Computed values

crystal  symmetry  case  observed  theory  V/N [Å^3/atom]
hexagonal close-packed Pt  -  -  Pt (Fm-3m): volume 15.08 Å³/atom (diffraction)  MS2  15.0
CsNaNiF₄  #107  -  -  SevenNet-0 (machine-learned potential)  18.2
CeRu2Si2  I4/mmm  -  volume 17.15 Å³/atom (diffraction)  PBE  17.2
GaAlNSb  #156  -  -  r²SCAN+rVV10  18.7
rock-salt VH  Fm-3m  -  -  PBEsol  7.4
W₃NbS₄Te₄  #6  under biaxial strain of -2.4% in the (010) plane  -  r²SCAN+D3(BJ)  21.7
NaAsNF  #160  -  -  r2SCAN  12.9
AgCuCl₂  #160  external pressure of 1.5 GPa  -  PBE  22.3
NbMoSSe₃  #156  -  -  rev-vdW-DF2  20.8
TiWN  #8  -  -  r2SCAN  12.1
Sr₂TiRuO₆  #87  under biaxial strain of +1% in the (001) plane  -  MACE-MPA-0 (machine-learned potential)  12.6
CaPt2Al9  P6/mmm  -  -  RPBE  19.4
NbWS₄  #187  -  -  GFN1-xTB (tight binding)  16.8
SrZrO₂Se  #123  -  -  PBEsol  18.6
SiGe3C4  P-43m  +1% uniaxial strain along [001]  -  PBEsol  11.5
PbSnS2  Pmn21  -  -  LDA  23.7
ordered Sn₀.₃₇₅Si₀.₆₂₅  #35  -  -  SCAN  25.0
NaAgSc₂S₄  #12  external pressure of 1 GPa  -  PET-OMAD-S+D3(BJ) (machine-learned potential)  17.9
AuGa2  Fm-3m  -  volume 18.57 Å³/atom (diffraction)  SevenNet-0 (machine-learned potential)  20.0
TiWNi₂Si₄  #10  external pressure of 2 GPa  -  PBE  13.3
GeSi₂  #12  under biaxial strain of -1.5% in the (001) plane  -  PET-MAD-S 1.6 (machine-learned potential)  20.5
AlSbP₂F₂  #10  -  -  PBE  19.7
ordered CeTe₀.₅S₀.₅  #123  under biaxial strain of -1% in the (100) plane  -  PET-OMat-S (machine-learned potential)  28.0
high cristobalite (SiO₂)  -  +1.2% [111] uniaxial strain  unstrained SiO2 (Fd-3m): volume 15.04 Å³/atom (diffraction)  Vashishta (force field)  17.4